Within r2SCAN+rVV10, Ba$_2$CdS$_3$ (barium cadmium sulfide) (Pnma) is found to have a density-of-states mass of the electrons of 0.57 mₑ, a density-of-states mass of the holes of 1.73 mₑ, an electrons' least distance to the next band, among the states near their edge of 0.02 eV, an electron mass in the lightest direction of 0.35 mₑ, an electron mass in the heaviest direction of 0.92 mₑ and a distance from the electrons' edge to the other spin's of 0.00 eV. the Hf-Re-Ag compound Hf$_2$ReAg (Fm$\bar{3}$m) was studied in r2SCAN, where its density equals 14.76 g/cm³, its energy above competing phases equals 60 meV/atom, its cohesive energy equals 5.98 eV/atom and its states at Fermi level equals 0.61 per eV per atom. Within HSE06, K3YSi2O7 (P63/mcm) is found to have a computed least direct gap of 5.33 eV. Within r2SCAN, a BaGaHSi(11$\bar{2}$0) slab (P3m1) is found to have a surface energy of 0.75 J/m². AsGa$_4$P$_3$ (P$\bar{4}$3m) was studied in r2SCAN, where its formation energy equals -0.50 eV per atom. Within G0W0 from r2SCAN, with the vacuum from r2SCAN, the (1 2 0) facet of InGa$_2$AlO$_6$ (indium gallium aluminum oxide) (Pna2$_1$) (atoms: as cut) is found to have an ionisation energy by G0W0 of 8.47 eV and an electron affinity by G0W0 of 3.49 eV. Within r2SCAN+rVV10, Na$_3$InCl$_6$ (sodium indium chloride) (P$\bar{3}$1c) is found to have a formation energy of -1.88 eV per atom. ZnBeGe2N4 (Pmn21) was studied in HSE06, where its least vertical distance from the electrons' band to the next, near its edge, in HSE06, up to 5 eV equals 1.55 eV. Within r2SCAN, Ti$_{15}$VN$_{16}$ (titanium vanadium nitride) (Im$\bar{3}$m) is found to have a largest atomic moment of 1.34 μB, a magnetisation of 0.00 T, a size of the spin polarisation at Fermi level of 0.00 % and a lead of parallel spins over the best other order of -16 meV per magnetic atom. the Ti-Mo-Cu compound Ti$_2$MoCu (Fm$\bar{3}$m) was studied in r2SCAN, where its density equals 7.12 g/cm³, its energy above competing phases equals 23 meV/atom, its cohesive energy equals 4.84 eV/atom and its states at Fermi level equals 0.77 per eV per atom. NdCo₂Ge₂ (I4/mmm, tetragonal) was studied in r2SCAN (remark: 4f moments left out), where its largest atomic moment equals 1.10 μB, its magnetisation equals 0.00 T, its size of the spin polarisation at Fermi level equals 0.00 % and its lead of parallel spins over the best other order equals -32 meV per magnetic atom. Within r2SCAN, the (3 3 1) facet of Y-Ta-Ru compound YTaRu$_2$ (Fm$\bar{3}$m) is found to have a work function of 3.44 eV. Bi$_5$In$_2$O$_{12}$ (bismuth indium oxide) (C2/m) was studied in r2SCAN (remark: the magnetic order is undecided), where its largest atomic moment equals 0.15 μB, its magnetisation equals 0.04 T, its size of the spin polarisation at Fermi level equals 56 % and its lead of parallel spins over the best other order equals 0.0 meV per magnetic atom. Within derived from HSE06, and from the study of doping limits (r2SCAN+rVV10, against HSE06's band edges), Cd4TeSe3 (Pmm2) is found to have a span between the two doping limits of 2.21 eV. Y$_2$MoO$_5$ (yttrium molybdenum oxide) (Pnma) was studied in r2SCAN+U (on a learned potential's structures, which DFT didn't relax again where its forces were small, with any size correction from that potential's own relaxations), where its migration barrier for interstitial H in all three directions equals 1.275 eV. Within r2SCAN, the (0 0 1) facet of Ba$_2$Ti$_5$O$_9$ (barium titanium oxide) (P4/mmm) (slab: large) is found to have an adsorption energy of H by r2SCAN of -0.647 eV. The (011) surface of La3BiO7 (Cmcm) was studied in r2SCAN, where its semilocal electron affinity equals 4.06 eV and its semilocal ionisation energy equals 5.89 eV. Within r2SCAN, SrLa$_9$Sn$_2$O$_{18}$ (strontium lanthanum tin oxide) (P$\bar{3}$) is found to have a depth of the self-trapped hole's level of 2.55 eV and a hole self-trapping energy of 1.309 eV. The (1 1 1) facet of KCu$_3$S$_2$ (potassium copper sulfide) (C2/m) was studied in r2SCAN+rVV10, where its surface energy equals 0.53 J/m². In the lab, Gd2O7Sn2 (Fd-3m) shows a band gap of 4.9 eV (experimental value quoted from Pei et al.). pyrochlore Gd$_2$O$_7$Sn$_2$ was studied in HSE06, where its computed band gap equals 4.59 eV. Pu2Pt3 (Cmce) was studied in r2SCAN, where its formation energy equals -0.99 eV per atom. an Ag$_8$Bi$_7$Cl$_{40}$K$_8$Sc(0 1 0) slab (P$\bar{1}$) was studied in r2SCAN, where its surface energy equals 0.19 J/m². Within PBEsol, the (2 0 $\bar{1}$) facet of Y$_2$PtGe (yttrium platinum germanide) (P2$_1$/m) is found to have a work function of 3.35 eV. Within r2SCAN+D4, the (0001) surface of Zr(HPO3)2 (P-3m1) is found to have a surface energy of 0.13 J/m².